Simulation summary

Formula & Space group & lab value & Theory & Result \\
\hline
ZnTaO$_{2}$N & Cc, No. 9 & - & HSE06 & calculated direct band gap 3.87 eV; crystallographic density D$_{x}$ 8.69 g/cm^3; signed distance to the hull of all other phases (positive above) 85 meV atom⁻¹ \\
Tl2AgGaF6 & R-3 & - & HSE06 & calculated direct band gap 4.79 eV \\
trirutile-type MnSb$_{2}$O$_{6}$ & - & MnSb2O6 (P321): band gap 1.78 eV (nanostructure, photoacoustic spectroscopy) & r2SCANh & calculated direct band gap 0.68 eV; crystallographic density D$_{x}$ 6.29 g/cm^3 \\
barium mercury oxide BaHgO$_{2}$ & P6$_{3}$22, No. 182 & - & r2SCANh & calculated direct band gap 3.72 eV; crystallographic density D$_{x}$ 7.28 g/cm^3; signed distance to the hull of all other phases (positive above) 52 meV atom⁻¹ \\
Cs2Cu3ZrF12 & R-3m & - & r²SCAN & calculated direct band gap 1.27 eV \\
sodium lead iodide Na$_{2}$PbI$_{4}$ & Cmmm, No. 65 & - & HSE06 & calculated direct band gap 3.74 eV \\
double perovskite Sr$_{2}$AlTaO$_{6}$ & - & - & HSE06 & calculated direct band gap 5.23 eV \\
Pb$_{2}$TiGeO$_{6}$ & P4mm, No. 99 & - & r2SCANh & calculated direct band gap 3.09 eV; crystallographic density D$_{x}$ 8.08 g/cm^3; signed distance to the hull of all other phases (positive above) 56 meV atom⁻¹ \\